Simulation summary

[GFN1-xTB (tight binding)] tetragonal Al₂AsP (space group I-42d): bulk modulus = 69 GPa
[r2SCAN] cubic molybdenum dihydride (MoH₂) (space group Fm-3m): bulk modulus = 219 GPa
[PBEsol] cubic AlWMoNi intermetallic (space group F-43m): bulk modulus = 226 GPa
[PBEsol] MgPb2S2Se (space group I4/mmm): bulk modulus = 57 GPa
[PBEsol] rock-salt MgSe (space group Fm-3m): bulk modulus = 65 GPa; vs measured: bulk modulus 62.8 GPa (powder, energy-dispersive X-ray diffraction under pressure)
[PBEsol] rhombohedral AsCTi₂ (space group R-3m): bulk modulus = 172 GPa
[PBEsol] zinc-blende BP (space group F-43m), +1.5% biaxial strain in the (110) plane: bulk modulus = 153 GPa; vs measured: unstrained BP (zinc blende, F-43m): bulk modulus 173 GPa (elastic measurements)
[PBEsol] trigonal CNNbZr (space group P3m1): bulk modulus = 283 GPa
[PET-OMAD-S (machine-learned potential)] hexagonal hafnium zirconium nitride HfZr₃N₄ (space group P-6m2): bulk modulus = 230 GPa
[PBEsol] tetragonal BaO2 (space group I4/mmm): bulk modulus = 80 GPa; vs measured: bulk modulus 105 GPa
[PBEsol] Sc3RhAu2 (space group P-3m1): bulk modulus = 126 GPa
[PBEsol] trigonal AlBaGeH (space group P3m1): bulk modulus = 51 GPa
[PBEsol] WPtGe2 (space group Fm-3m): bulk modulus = 204 GPa
[PBEsol] Na3LiBr4 (space group Pm-3m): bulk modulus = 23 GPa
[PBEsol] cubic tin lead telluride SnPb₃Te₄ (space group Pm-3m): bulk modulus = 46 GPa
[PET-OMAD-S (machine-learned potential)] monoclinic cesium rubidium palladium carbide CsRb₃Pd₂C₄ (space group Cm): bulk modulus = 33 GPa
[PBEsol] tetragonal potassium sodium telluride KNaTe (space group P4/nmm): bulk modulus = 18 GPa
[PET-OMAD-S (machine-learned potential)] cubic cesium sodium iodide CsNa₃I₄ (space group Pm-3m): bulk modulus = 13 GPa
[r2SCAN] hexagonal niobium molybdenum nitride Nb₃MoN₄ (space group P-6m2): bulk modulus = 339 GPa
[PBEsol] L12 zirconium trialuminide (space group Pm-3m): bulk modulus = 109 GPa
[PBEsol] cubic Li₂PtIn intermetallic (space group F-43m): bulk modulus = 82 GPa
[PBEsol] hexagonal lanthanum ruthenium boride LaRu₃B₂ (space group P6/mmm): bulk modulus = 230 GPa
[PBEsol] tetragonal germanium dioxide (GeO₂) (space group I4₁/amd): bulk modulus = 182 GPa; vs measured: GeO2 (rutile, P42/mnm): bulk modulus 258 GPa (K' fixed at 7)
[PBEsol] monoclinic cadmium mercury sulfide Cd₃HgS₄ (space group Cm): bulk modulus = 61 GPa
[PBEsol] rhombohedral BrO₃Rb (space group R3m): bulk modulus = 20 GPa
[PBEsol] tetragonal potassium bifluoride: bulk modulus = 29 GPa; vs measured: bulk modulus 25.1 GPa (powder)
[PBEsol] tetragonal CdSeTe₂Zn₂ (space group I-4m2): bulk modulus = 51 GPa
[PBE] B1 sodium bromide: bulk modulus = 20 GPa; vs measured: bulk modulus 19.9 GPa (NaCl structure, 298 K, adiabatic)
[PBEsol] cubic cesium mercury bromide CsHgBr₃ (space group Pm-3m): bulk modulus = 29 GPa
[LDA] half-Heusler TiIrSb (space group F-43m): bulk modulus = 182 GPa
[PET-OMAD-S (machine-learned potential)] LuTiRu2 (space group Fm-3m): bulk modulus = 168 GPa
[PBE] fcc lanthanum: bulk modulus = 25 GPa; vs measured: bulk modulus 24.8 GPa (fcc)